{"compound": "Hf₂ZrNi₄Sb₄", "space_group": "I-42m, no. 121", "method": "r²SCAN", "mean atomic volume [A^3/atom]": 20}
{"compound": "selenium", "space_group": "P4₂/mnm, no. 136", "method": "rev-vdW-DF2", "remark": "doubtful: the k-mesh, or the interpolation on it, may be too coarse", "mean atomic volume [A^3/atom]": 25, "experiment": "Se (P21/c): volume = 29.81 Å³/atom (299 K, diffraction)"}
{"compound": "ZrSi₃S₈", "space_group": "C2/m, no. 12", "method": "HSE06+D3(BJ)", "calculated band gap E_g [eV]": 1.0}
{"compound": "MgCdScN", "space_group": "P2₁/m, no. 11", "system": "Pm order with 56% unlike pairs", "method": "r²SCAN", "mean atomic volume [A^3/atom]": 18}
{"compound": "PdPtTe₄", "space_group": "Pca2₁, no. 29", "method": "MACE-MPA-0 (machine-learned potential)", "arithmetic mean of the Voigt and Reuss shear moduli [GPa]": 24.31, "E_VRH [GPa]": 65.01, "Poisson's ratio ν_H in the Hill approximation": 0.337, "longitudinal wave velocity of the polycrystalline aggregate [km/s]": 3.323, "transverse wave speed c_T in a polycrystalline solid [km/s]": 1.648, "θ_D from the mean sound velocity [K]": 188.1}
{"compound": "GePtS₃Se", "space_group": "Pm, no. 6", "method": "vdW-DF-cx", "E_form [eV/atom]": -0.5}
{"compound": "WMoO6", "system": "sheet, -1% biaxial strain in its plane", "method": "r²SCAN", "ΔE vs. the undeformed cell [meV per atom]": 2.886, "average in-plane stress (tensile positive) [N/m]": -2.387}
{"compound": "xenon", "space_group": "Im-3m, no. 229", "system": "at 4 GPa", "method": "HSE06+D3", "mean atomic volume [A^3/atom]": 44}
{"compound": "Ba₂ScMoO₆", "space_group": "C2/m, no. 12", "system": "on the lattice of Ca2ScMoO6", "method": "PBEsol", "calculated band gap E_g [eV]": 0.0}
{"compound": "HfSn2SSe5", "space_group": "P3m1", "system": "+1.5% uniaxial strain along [1-100], other dimensions held", "method": "r²SCAN+D3(BJ)", "orientationally averaged effective hole mass (harmonic average) [mₑ]": 0.663, "ΔE vs. the undeformed cell [meV per atom]": 2.045, "σ_uniaxial (tensile > 0) [GPa]": 1.766}
{"compound": "cesium tetrafluoroaluminate", "space_group": "P4/mmm, no. 123", "method": "PBEsol", "ε(0)": 7}
{"compound": "baddeleyite titania", "system": "+2% uniaxial strain along [010]", "method": "r²SCAN", "ΔE vs. the undeformed cell [meV per atom]": 3.493, "σ_uniaxial (tensile > 0) [GPa]": 6.011}